Simulation summary

- Bi2Te3 (R-3m), at 4.5 GPa: LDA shear modulus (Hill average) 34.78 GPa, Young's modulus (Hill average) 89.02 GPa, elastic constant C11 111.8 GPa, elastic constant C12 32.79 GPa, elastic constant C13 55.38 GPa [experimental value: Bi2Te3 (R-3m) at ambient pressure: shear modulus 18 GPa (polycrystal, 300 K, resonant ultrasound), Young's modulus 47 GPa (polycrystal, 300 K, resonant ultrasound), C11 68.5 GPa (280 K, ultrasound), C12 21.77 GPa (single crystal, 300 K), C13 27 GPa (280 K, ultrasound)]
- As2BIn (P-4m2): PBE shear modulus (Hill average) 41.37 GPa, Young's modulus (Hill average) 104.6 GPa, elastic constant C11 128.4 GPa, elastic constant C12 33.51 GPa, elastic constant C13 50.68 GPa, elastic constant C33 142.6 GPa
- HfZrGe2O8 (I-4): MACE-MPA-0 (machine-learned potential) shear modulus (Hill average) 90.44 GPa, Young's modulus (Hill average) 237.3 GPa, elastic constant C11 388.6 GPa, elastic constant C12 148.1 GPa, elastic constant C13 135.1 GPa, elastic constant C33 297.2 GPa
- C5GeSi4 (Imm2): PET-MAD-S 1.6 (machine-learned potential) shear modulus (Hill average) 170.7 GPa, Young's modulus (Hill average) 398.9 GPa
- monoclinic InSe: LDA shear modulus (Hill average) 22.01 GPa, Young's modulus (Hill average) 56.98 GPa, Poisson's ratio (Hill average) 0.294
- Mo3N4Ti (P-6m2): PET-MAD-S 1.6 (machine-learned potential) shear modulus (Hill average) 173.0 GPa, Young's modulus (Hill average) 424.4 GPa, elastic constant C11 453.9 GPa, elastic constant C12 159.9 GPa, elastic constant C13 139.9 GPa, elastic constant C33 545.0 GPa
- S3Sb4Te3 (R3m): MACE-MPA-0+D3(BJ) (machine-learned potential) shear modulus (Hill average) 18.90 GPa, Young's modulus (Hill average) 48.30 GPa, elastic constant C11 73.41 GPa, elastic constant C12 24.13 GPa, elastic constant C13 25.76 GPa, elastic constant C33 40.94 GPa
- Al2AsSb (P3m1): LDA+SOC shear modulus (Hill average) 33.34 GPa, Young's modulus (Hill average) 85.14 GPa, elastic constant C11 112.1 GPa, elastic constant C12 43.27 GPa, elastic constant C13 32.24 GPa, elastic constant C33 132.8 GPa